Crystal  Symmetry  Method  Average volume per atom [Å³ per atom]  experimental value
TiNb2Mo intermetallic  Fm-3m, cubic  PBEsol  16.4  -
scandium zirconium tantalum oxide (ScZrTaO6)  P4_2nm, tetragonal  HSE06  12.1  -
ZrRuAuZn  I-4m2  PBEsol  16.0  -
α-tin  -  PET-OMat-S (machine-learned potential)  36.8  volume = 34.19 Å³/atom (diffraction)
In6AlAs6Sb  R3m, rhombohedral  PBEsol  28.3  -
calcium zinc arsenide (CaZn2As2)  P-3m1, trigonal  PET-OMAD-S (machine-learned potential)  20.4  volume = 21.03 Å³/atom (diffraction)
Nb2CSi  Imm2, orthorhombic  r²SCAN  13.2  -
Nb2IrCo3 intermetallic  R-3m, rhombohedral  HISS  13.3  -